Simulation summary

When HfZrNi6 in P-6m2, #187 is calculated with GGA-PBEsol, the a is 5.218 angstrom, the unit-cell parameter c is 4.242 angstrom, the calculated density is 10.32 g/cm^3 and the average nearest-neighbor distance ⟨d_NN⟩ is 2.490 angstrom.
When Co2PBi in P-6m2, #187 is calculated with DFT-LDA, the DOS near E_F (about ±0.2 eV) is 0.465 states/eV per atom and the ⟨v_F⟩ is 4.518 10⁵ m/s.
We ran GGA-PBEsol on TaNbCo4 in P-6m2, #187 ((11-20)-layered antiferromagnetic order) and found that its calculated density is 11.57 g/cm^3 and its average nearest-neighbor distance ⟨d_NN⟩ is 2.471 angstrom.
When Ba2SnZrO6 in P4/mmm is calculated with GGA-PBE, the volume is 14.9 Å³/atom.
When SnGe3O8 in C2/m (+1% uniaxial strain along [001], other dimensions held) is calculated with DFT-LDA, the hole eff. mass (directional harmonic avg.) is 1.340 m0, the E_strained − E_unstrained is 0.837 meV/atom and the uniaxial stress (+ tensile, − compressive) is 3.124 GPa.
When Sn3Se2Te in P-3m1 (-1.5% biaxial strain in the (0001) plane) is calculated with SevenNet-0 (machine-learned potential), the E_strained − E_unstrained is 1.755 meV/atom and the mean biaxial stress (tension positive) is -0.656 GPa.
We ran GGA-PBE on PtMnO2 in P4/mmm, #123 and found that its volume is 11.7 Å³/atom.
We ran SevenNet-0 (machine-learned potential) on 4H-silicon carbide (input structure in space group P63mc) and found that its energy relative to the R3m phase is 1.32 meV/atom.
When Ga2AlP3 in P3m1, #156 (+1.2% (0001) biaxial strain) is calculated with MACE-MPA-0+D3(BJ) (machine-learned potential), the E_strained − E_unstrained is 3.321 meV/atom and the mean biaxial stress (tension positive) is 2.170 GPa.
Measurements on unstrained CdTe (F-43m) find a volume of 34.01 Å³/atom (diffraction). We ran GGA-PBE on cubic cadmium telluride (uniaxial strain ε = -0.5% along [001]) and found that its volume is 36.4 Å³/atom.
When Mg0.25Zn0.75O (alloy, wurtzite, P63mc) is measured, the band gap is 3.8 eV (film, 300 K, optical absorption). When MgZn3O4 in P-43m, #215 (uniaxial strain ε = +3% along [001]) is calculated with PBE+D4, the theoretical smallest valence-to-conduction band gap at the same k-point is 1.192 eV.
We ran GGA-PBEsol on BaFe2P2 in I4/mmm, #139 and found that its DOS near E_F (about ±0.2 eV) is 0.499 states/eV per atom, its ħω_p (directional average) is 3.007 eV, its ω_p (basal plane) is 3.256 eV, its ω_p ∥ c is 2.433 eV, its (ρλ)_avg over directions is 19.61 10⁻¹⁶ Ω m² and its ρλ figure of merit for basal-plane transport is 17.13 10⁻¹⁶ Ω m².
When Ga7AlP8 in P-4m2, #115 (-2.4% (001) biaxial strain) is calculated with r²SCAN+D3(BJ), the hole eff. mass (directional harmonic avg.) is 0.252 m0, the E_strained − E_unstrained is 11.51 meV/atom and the mean biaxial stress (tension positive) is -3.951 GPa.
When NaInClBr in Amm2, #38 is calculated with rev-vdW-DF2, the theoretical smallest valence-to-conduction band gap at the same k-point is 1.910 eV.
When Pb3C2Ge in P3m1, #156 (under biaxial strain of +1.5% in the (0001) plane, other dimensions fixed) is calculated with GGA-PBE, the DOS near E_F (about ±0.2 eV) is 0.244 states/eV per atom and the mean biaxial stress (tension positive) is 1.781 GPa.
We ran GGA-PBEsol on AsNbS4 in I-4, #82 and found that its electron effective mass is 0.77 m0.